GaAl5P3As3 (Pmm2), neutral P vacancy (site 3 of 3), 24-atom cell, from the pure elements | PBEsol | ΔE$_{f}$: 3.35 eV
Ta2NbP (Cmcm), (010) surface, 4.8 Å film | r²SCAN | mean nearest-neighbour distance: 2.568 Å | slab thickness d between the centres of the outermost atoms: 3.264 Å | shortest interatomic distance d$_{min}$: 2.566 Å
calcium indium germanide CaIn$_{2}$Ge$_{2}$ (No. 164), substitutional sodium impurity at the calcium site (Na$_{\mathrm{Ca}}$), 1 out of 6 | r²SCAN (remark: doubtful: the k-mesh, or the interpolation on it, may be too coarse) | N(E) within ~0.4 eV of E$_{F}$: 0.148 states/eV per atom
Cr$_{3}$TiC$_{2}$N$_{2}$ (No. 12) | mBEEF | N(E) within ~0.4 eV of E$_{F}$: 0.460 states/eV per atom
cubic SrTiO3 (Pm-3m), Ge substituting for Ti, 1 in 8 | HSE06 | calculated largest E$_{g}$ near the Fermi energy: 3.382 eV | calculated HOMO-LUMO gap: 3.382 eV [lab value: undoped SrTiO3 (Pm-3m): band gap 3.2 eV (298 K)]
Ca-Pd-In compound CaPd$_{6}$In$_{6}$ (No. 12), neutral calcium-on-indium antisite (Ca$_{\mathrm{In}}$) (6-fold site), 26-atom supercell | PBEsol | N(E) within ~0.4 eV of E$_{F}$: 0.458 states/eV per atom
SrMgPt2Zn (I-4m2) | rMS-RPBEl | N(E) within ~0.2 eV of E$_{F}$: 0.364 states/eV per atom
KP2BiS6 (P21), neutral Bi vacancy, 40-atom cell | r²SCAN | calculated largest E$_{g}$ near the Fermi energy: 2.182 eV | calculated HOMO-LUMO gap: 0.166 eV [lab value: KP2BiS6 (P21): optical gap 2.3 eV (give or take 0.1, at room temperature, by diffuse reflectance, on a powder)]
lanthanum scandium oxide La$_{3}$ScO (No. 221), neutral lanthanum vacancy defect (Vac$_{\mathrm{La}}$), 35-atom supercell, referenced to the pure elements | HSE06 (remark: doubtful: it includes the strain energy of another functional's geometry) | ΔE$_{f}$: 2.25 eV
yttrium ruthenium iridium boride YRuIrB$_{2}$ (No. 119), substitutional platinum impurity at the ruthenium site (Pt$_{\mathrm{Ru}}$), 1 out of 5 | SG4 | N(E) within ~0.4 eV of E$_{F}$: 0.307 states/eV per atom
Rh-Ni-Zn compound Rh$_{2}$NiZn$_{4}$ (No. 139), substitutional aluminum impurity at the zinc site (Al$_{\mathrm{Zn}}$), 1 out of 16 | vdW-DF2 (remark: doubtful: it includes the strain energy of another functional's geometry) | substitutional energy: -1.06 eV
Nb6VPd (I4/mmm), (100) surface, 11.4 Å film | SG4 | N(E) within ~0.2 eV of E$_{F}$: 1.104 states/eV per atom